formula	space group	theory	result	experiment
AlO(OH) (aluminum oxyhydroxide)	Pmn2<sub>1</sub>, no. 31	vdW-DF3-opt2	average volume per atom 7 Å^3/atom	volume 7.05 Å³/atom (diffraction)
LiSrAl<sub>3</sub>N<sub>4</sub> (strontium lithium nitridoaluminate)	P-1, no. 2	r²SCANh	average volume per atom 11 Å^3/atom	-
rock-salt LaSb	Fm-3m	vdW-DF3-opt2	E<sub>f</sub> -1.3 eV per atom	formation enthalpy -70.8 kcal/mol (NaCl type)
brown phase BaCuNd<sub>2</sub>O<sub>5</sub>	-	HSEsol	clamped-ion dielectric permittivity ε(∞) 4.51	-